DFT results

In the lab, TaN (phase not stated) shows a work function of 4.3 eV (film, approximate, gate metal). With PBEsol, we obtain for the (10-10) surface of TaN in P-62m (10.5 Å film) a WF of 3.89 eV. Measurements on Y (P63/mmc) find a work function of 3.1 eV (photoelectric measurement). Calculations on hexagonal close-packed yttrium(10-11) surface (10.9 Å film) with PBEsol yield a WF of 3.20 eV. With PBE, we obtain for rhombohedral C2 Nb1 Ta1(10-10) surface in R-3m (3.7 Å film) a WF of 3.68 eV. With PBE+D3(BJ), we obtain for tetragonal Bi2 Ga1 In1(001) surface in P-4m2 (4.8 Å film) a WF of 4.61 eV. Calculations on orthorhombic N3 Ti2 Zr1(010) surface in Immm (8.8 Å film) with r2SCAN yield a WF of 2.45 eV. Measurements on HfN (Fm-3m) find a work function of 3.7 eV. With revPBE, we obtain for rock-salt hafnium nitride(001) surface (11.3 Å film) a WF of 1.86 eV. With PBE, we obtain for orthorhombic Mo1 Ta1 W1(100) surface in Fmm2 (7.9 Å film) a WF of 4.10 eV. Calculations on As on the S site (next to 2 Hf and 1 Zr) in a sheet of Hf1 S2 Te2 Zr1 (1 in 12) with optB88-vdW (remark: doubtful: the k-mesh, or the interpolation on it, may be too coarse) yield a WF of 5.25 eV. With PBEsol, we obtain for the (101) surface of C16 Zr2Ni in I4/mcm (10.0 Å film) a WF of 3.63 eV. Measurements on the (110) surface of Ni (Fm-3m) find a work function of 5.04 eV (fcc, single crystal, (110) face, photoemission). With PBE, we obtain for the (110) surface plane of Ni (nickel) (7.3 Å film) a WF of 4.47 eV. Calculations on trigonal C1 Ge1 Si4(11-20) surface in P3m1 (5.4 Å film) with MS2 (remark: doubtful) yield a WF of 5.03 eV. Calculations on a nanosheet of monoclinic Ge1 S1 Se1 in P2/m (3 layers) with PBE+D3(BJ) yield a WF of 5.67 eV. With PBEsol, we obtain for cubic Ru1 Ti1(110) surface in Pm-3m (10.7 Å film) a WF of 4.58 eV. Calculations on orthorhombic Ta1 W1(100) surface in Cmmm (9.6 Å film) with LDA yield a WF of 4.30 eV. With r2SCAN, we obtain for Ge on the As site in a sheet of As1 Br1 Ta1 (25% Ge) (remark: doubtful) a WF of 3.61 eV. Calculations on a (100)-cut slab of CoGe (cobalt monogermanide) (about 11 Å thick, with Pd for the outermost Co) with PBEsol yield a WF of 4.72 eV. Calculations on a nanosheet of rhombohedral S1 Te1 W1 in R3m (4 layers) with PBE+D3(BJ) (remark: doubtful) yield a WF of 5.68 eV. With PBE, we obtain for a (010)-cut slab of Pd1 Sn1 (about 8 Å thick, with Pt for the outermost Pd) a WF of 4.39 eV. Calculations on orthorhombic Ge1 Pd2 Si1(100) surface in Pmn21 (8.7 Å film) with PBE yield a WF of 4.57 eV. Calculations on a nanosheet of stage-2 LiC12 (2 layers) with LDA yield a WF of 3.64 eV. Calculations on cubic Ag3 Ni1(111) surface in Pm-3m (4.6 Å film) with PBE yield a WF of 4.69 eV. Calculations on the (11-20) surface of Ti2CS in P63/mmc (6.3 Å film) with r2SCAN yield a WF of 3.92 eV. With PBE, we obtain for orthorhombic Ni1 Pd1 Si2(100) surface in Pmn21 (8.5 Å film) a WF of 4.70 eV. Calculations on a neutral missing Se atom in a sheet of Hf1 S1 Se1 (36-atom cell) with r2SCAN yield a WF of 4.75 eV.